DFT results

Calculations on NaAu3ZrTe4 (P-42m) with Hartree-Fock yield a computed Eg of 6.32 eV.
With evGW@r2SCAN, we obtain for Cd2BiSbO6 (R-3, rhombohedral) a computed Eg of 3.14 eV.
Calculations on HgCd3STe3 (R3m) with DFT (PBEsol) yield a computed Eg of 0.00 eV.
With M11, we obtain for calcium bismuth oxide (CaBi2O6) (P-31m, trigonal) a computed Eg (direct) of 7.811 eV.
Calculations on CdBH5 (C2/c, monoclinic) ((001) plane strained biaxially by -1.5%, remaining dimensions unchanged) with SOGGA yield a harmonic average of the effective mass of holes over crystal directions of 0.777 m_0, an elastic strain energy of 0.867 meV/atom and an average in-plane stress (σxx + σyy)/2 (tensile > 0) of -0.693 GPa.
With SCAN0, we obtain for CdZn2HgSe3Te (Cc) a computed Eg of 1.92 eV.
Calculations on BaSrCa4P2As2 (I4mm, tetragonal) with AK13 yield a relative permittivity εr (electronic contribution, averaged over directions) of 5.106 and a directionally averaged long-wavelength refractive index of 2.260.
With DFT (PBEsol), we obtain for cesium lithium mercury fluoride (CsLiHgF6) (P312, trigonal) a volume of 18.5 A^3/atom.
Calculations on hafnium niobium phosphide (HfNb2P) (Cmcm, orthorhombic) ((001) in-plane biaxial strain of +3%) with r2SCAN meta-GGA yield a density of electronic states g(E) within roughly 0.2 eV on either side of the Fermi level of 0.396 states/eV per atom, an elastic strain energy of 28.02 meV/atom and an average in-plane stress (σxx + σyy)/2 (tensile > 0) of 8.424 GPa.
Calculations on NbRh2 (Fd-3m) (on the lattice of NbCo2) with DFT-LDA yield a density of electronic states g(E) within roughly 0.2 eV on either side of the Fermi level of 1.098 states/eV per atom.
Calculations on iron indium gallium nitride (Fe4InGaN2) (P-6m2, hexagonal) with DFT (PBEsol) (remark: without LO-TO splitting) yield a top zone-centre optical mode of 521 cm-1.
Calculations on Fe5Pb (P4/mmm) (spins alternating (110) planes) with DFT (PBEsol) yield a total magnetic moment per atom of 0.00 μB per atom.
With DFT (PBEsol), we obtain for Co2AuCuN (P4/mmm) (remark: not the ground state) a volume of 11.0 A^3/atom.
Calculations on TiWCSi (R3m, rhombohedral) ((0001) in-plane biaxial strain of -1.2%) with r2SCAN meta-GGA yield a volume of 12.9 A^3/atom.
With DFT-LDA, we obtain for GeAs2Te4 (R-3m, rhombohedral) (under uniaxial strain of -2% in the [11-20] direction) (remark: doubtful: the gap is so narrow that the bands may be crossed or inverted) a computed Eg (direct) of 0.192 eV.
Calculations on Ca4Ni4Al (C2/m) (+1.5% biaxial strain in the (010) plane, other dimensions held) with DFT (PBEsol) yield a computed Eg of 0.00 eV.
Calculations on ZrPd7 (Fm-3m) (at 3 GPa) with DFT (PBEsol) yield an incompressibility of 214 GPa.
Calculations on indium ruthenium oxide (InRuO3) (Pnma, orthorhombic) (in the YRuO3 lattice) with TM yield a total magnetic moment per atom of 0.20 μB per atom.
Calculations on the Ti-Mo compound Ti4Mo3 (C2/m, monoclinic) with r2SCAN meta-GGA yield a distance from molybdenum to the closest atom in its first coordination shell of 2.644 angstrom and a maximum distance from Mo to its first-shell neighbors of 2.761 angstrom.
With HISS, we obtain for LaBi2O4Cl (P4/mmm) (+1% biaxial strain in the (001) plane, other dimensions held) a computed Eg (direct) of 3.163 eV, a harmonic average of the effective mass of holes over crystal directions of 0.937 m_0 and a median optical transition energy of 7.975 eV. In the lab, unstrained LaBi2O4Cl (P21/c) shows a band gap of 2.79 eV (powder, optical absorption edge).
Calculations on the Mg-Ir-Rh-Al compound MgIrRhAl (F-43m, cubic) ((001) in-plane biaxial strain of +3%) with r2SCAN meta-GGA yield a ρ_calc of 9.986 g/cc, an average distance from each atom to its closest neighbor of 2.656 angstrom, a distance from rhodium to the closest atom in its first coordination shell of 2.656 angstrom, a maximum distance from Rh to its first-shell neighbors of 2.656 angstrom and an out-of-plane strain normal to (001) of -1.903 %.
With HSE12s, we obtain for Ag4Cu3 (I4/mmm) a computed Eg of 0.00 eV.
Calculations on hafnium palladium selenide (HfPd2Se6) (C2/m, monoclinic) ((010) in-plane biaxial strain of -1%) with r2SCAN+rVV10 yield a density of electronic states g(E) within roughly 0.2 eV on either side of the Fermi level of 0.098 states/eV per atom, an elastic strain energy of 1.102 meV/atom and an average in-plane stress (σxx + σyy)/2 (tensile > 0) of -0.733 GPa.
Calculations on Al2Ga3N3As2 (C2, monoclinic) with r2SCAN meta-GGA yield a computed Eg of 1.55 eV.